DFT results

- Y₄In₄AlGaN₁₀ (P2/m, #10): vdW-DF-cx (remark: doubtful: it includes the strain energy of another functional's geometry) energy of mixing from Y2In2AlN5 and Y2In2GaN5 in the R-3m structure -0.288 meV/atom
- Mg3CdI8, sheet: PBEsol (remark: doubtful: it includes the strain energy of another functional's geometry) energy of mixing from CdI2 and MgI2 as such sheets 1.917 meV/atom
- In₃Ga₂As₅(100) (I4̄m2, #119), thickness t = 8.5 Å: LAK ionization energy 5.16 eV
- Fe₂SnSi (P6̄m2, #187): LAK (remark: doubtful: it includes the strain energy of another functional's geometry) energy of formation 0.33 eV/atom
- AlB2N3 (I-4m2), (100) surface, 4.1 Å film: WC (remark: doubtful: it includes the strain energy of another functional's geometry) surface energy 2.90 J/m2
- TiTaGe₂(010) (Amm2, #38), thickness t = 6.0 Å: PBE theoretical band gap 0.00 eV
- SrH₂(311) (Fm3̄m, #225), thickness t = 10.6 Å: PBE+D4 electron affinity 1.94 eV
- ScAlN₂(112̄0) (P3m1, #156), thickness t = 10.0 Å: PBEsol ionization energy 4.33 eV
- GeSSe, V_Ge[0] defect in a sheet, supercell of 36 atoms at an in-plane biaxial strain of -1%: LDA (remark: doubtful) work function 5.34 eV
- HfTiN₂Br₂ (P2₁/m, #11): optB88-vdW (remark: doubtful) hole mass (harmonic mean over directions) 0.535 m_e
- W₂Re(001) (Fmmm, #69), thickness t = 13.3 Å: PBEsol mean distance to the nearest neighbour 2.661 Å, distance between the film's outermost nuclei 10.92 Å, shortest distance between two atoms 2.635 Å
- CaGa₂As₂(112̄0) (R3̄m, #166), thickness t = 8.1 Å: MACE-MPA-0 (machine-learned potential) surface energy 0.65 J/m2
- NiCuSe₂S₂(110) (P2/m, #10), thickness t = 5.8 Å: PBEsol mean distance to the nearest neighbour 2.265 Å, distance between the film's outermost nuclei 4.205 Å, shortest distance between two atoms 2.131 Å
- Ruddlesden-Popper Ba₂ZrO₄(001), thickness t = 6.7 Å: vdW-DF-cx theoretical band gap 2.77 eV
- Al2AsP (P-4m2): LAK highest zone-centre vibration of the computed cell 420.8 cm⁻¹, energy of mixing from AlP and AlAs in the F-43m structure 9.943 meV/atom
- Gd₂LuScO₆ (P2₁/c, #14): r²SCAN largest spin moment on one atom 6.757 μB
- MoPt2-type VNi₂(010), thickness t = 7.0 Å: MACE-MPA-0 (machine-learned potential) surface energy 2.88 J/m2
- K₃NbO₈ (I4̄2m, #121), V_K[0] defect (8-fold site), 24-atom host supercell: r²SCAN net spin moment of the cell 0.999 μB, largest spin moment on one atom 0.108 μB
- SbPO₄ (P2₁/m, #11), nanosheet, number of layers: 1: r2SCAN+D3(BJ) mean electron mass 2.20 m_e
- HfSn2 (P6222), Ti substituting for Hf, 11.1% Ti: PBE density of states within about 0.4 eV of the Fermi level 0.427 states/eV per atom
- 1T-SnSe₂, Bi_Sn defect, 1/9 substitution: PBE+D3(BJ) lattice constant a 3.860 Å, lattice constant c 5.997 Å, mean distance from the doped site to its 6 nearest neighbours 2.851 Å, change in volume per atom 1.027 %
- wurtzite ZnSe(101̄0), thickness t = 3.4 Å: HSE06@PBE theoretical band gap 3.30 eV; vs observed: bulk ZnSe (wurtzite, P63mc): band gap 2.8 eV (300 K, direct)
- C₃Si₂ (R3m, #160), V_Si[0] defect (site 1 of 4), 40-atom host supercell: PBEsol (remark: doubtful) net spin moment of the cell 0.375 μB, largest spin moment on one atom 0.082 μB
- ZrTa2Nb3N6 (Cm), neutral N vacancy (next to 5 Nb and 1 Zr), 36-atom cell: AM05 density of states within about 0.4 eV of the Fermi level 0.303 states/eV per atom
- C (C2/m, #12), V_C[0] defect (site 1 of 2), 36-atom host supercell: rev-vdW-DF2 (remark: doubtful: the moment doesn't fit the electron count, so bands are partly filled on this k-mesh) net spin moment of the cell 0.947 μB, largest spin moment on one atom 0.143 μB
- Hf₂ZrSi₃N₈ (P1, #1), V_N[0] defect (site 8 of 8), 28-atom supercell, referenced to the pure elements: r²SCAN (remark: doubtful: it includes the strain energy of another functional's geometry) defect formation energy 3.40 eV
- CaAsTe₃ (R3̄, #148): PBE+D3(BJ) volume 32.6 Å³/atom
- KLaTi₂O₆(100) (I4̄2m, #121), thickness t = 8.2 Å: HSE03 ionization energy 6.96 eV
- TaNbAsP (Imm2), (100) surface, 6.7 Å film: PBE (remark: doubtful: it includes the strain energy of another functional's geometry) surface energy 2.32 J/m2
- MoSi₂C₃ (P3m1, #156), Al_Si defect (site 2 of 4), 1/16 substitution: PBE density of states within about 0.4 eV of the Fermi level 0.285 states/eV per atom
- V₂SeTe₃ (P3m1, #156), v_Te[0] defect (site 3 of 3), 24-atom supercell, referenced to the pure elements: SevenNet-l3i5 (machine-learned potential) (remark: doubtful: it includes the strain energy of another functional's geometry) defect formation energy 1.54 eV
- stishovite (SiO2) (P42/mnm): SevenNet-l3i5 (machine-learned potential) volume 8.0 Å³/atom; vs observed: volume 7.77 Å³/atom (diffraction)